TiHf₂TaSi₄ (space group Pmmm) (-1.5% uniaxial strain along [100]) was studied in r2SCAN, where its density of states within about 0.2 eV of the Fermi level equals 0.490 states/eV per atom, its energy relative to the unstrained cell equals 1.896 meV/atom and its uniaxial stress, positive in tension equals -2.629 GPa. Nb₂Co₄Pt₃ (space group P3̄m1) was studied in r2SCAN (remark: doubtful), where its orbital moment of the most magnetic element equals 0.054 μB. Zr₁₀NbW (space group P1̄) was studied in HSE06, where its calculated band gap equals 0.00 eV. Within PET-OMAD-S+D3(BJ) (machine-learned potential), Bi₂Se₂Te (space group Pm) is found to have a bulk modulus of 45 GPa. Cu₆MoO₈ (space group Pm3̄) was studied in PBEsol+DMFT, where its largest lasting moment of a d shell in the paramagnet equals 1.843 μB and its largest instantaneous moment of a d shell equals 2.200 μB. Within r2SCAN+rVV10, YHfNO₂ (space group I2₁2₁2₁) (at 20 GPa) is found to have a mean electron mass of 0.54 m_e. Within MACE-MPA-0 (machine-learned potential), CrPt₄ (space group P1̄) is found to have an energy of formation of -0.16 eV/atom. In₂B₂Al₃As₇ (space group R3m) (-2% biaxial strain in the (0001) plane) was studied in LDA, where its volume equals 20.5 Å³/atom. In experiments on unstrained ErNiSb (F-43m), the volume is 20.55 Å³/atom (diffraction). half-Heusler ErNiSb (+1% biaxial strain in the (110) plane) was studied in PBEsol, where its volume equals 20.6 Å³/atom. Within PBEsol+DMFT, NbCo₆Al₅ (space group Cmmm) is found to have a calculated band gap of 0.00 eV. Within PET-OMat-S (machine-learned potential), Sc₃Ag₃ReSe₈ (space group R3̄m) is found to have an energy of formation of -0.80 eV/atom. Ta₂MnCuPt₁₂ (space group I4/mmm) (-0.5% biaxial strain in the (001) plane) was studied in PBEsol, where its strain normal to the (001) plane equals 0.587 %. Zn₂Al (space group Immm) was studied in PBEsol, where its density of states within about 0.4 eV of the Fermi level equals 0.321 states/eV per atom. Within r2SCAN+rVV10, Cs₂HfClBr₅ (space group I4mm) is found to have a volume of 34.1 Å³/atom. C12H28NiP2Se4 (space group P21/c) (at 6 GPa) was studied in rVV10, where its calculated smallest direct gap equals 0.981 eV. Fe₃Ni (space group Cmmm) was studied in rMS-RPBEl (remark: doubtful: it includes the strain energy of another functional's geometry), where its energy of formation equals 0.00 eV/atom. Within WC, Pt₄Ni₄Ga (space group I4/mmm) is found to have a calculated band gap of 0.00 eV. half-Heusler TbPtBi was studied in LDA (VWN), where its calculated band gap equals 0.00 eV. Within TM, Nb₅Mo (space group Cmmm) is found to have a volume of 17.4 Å³/atom. LaFeC₂ (space group Cc) (on the lattice of CeFeC2) was studied in r2SCAN, where its density of states within about 0.2 eV of the Fermi level equals 0.359 states/eV per atom, its spin polarisation near the Fermi level equals -48.47 % and its largest spin moment on one atom equals 1.298 μB. Within HSE06, V₂Pb (space group I4/mmm) (on the lattice of V2Sn) is found to have a calculated band gap of 0.00 eV. CoAu₂CuIn₂ (space group P3m1) was studied in PBEsol, where its net moment equals 0.12 μB/atom. Within PBEsol+DMFT, NiGe (space group P2₁3) (-2% uniaxial strain along [111]) is found to have a calculated band gap of 0.00 eV. Within r2SCAN, Sr2IrRhZn4 (space group Amm2) is found to have a calculated band gap of 0.00 eV.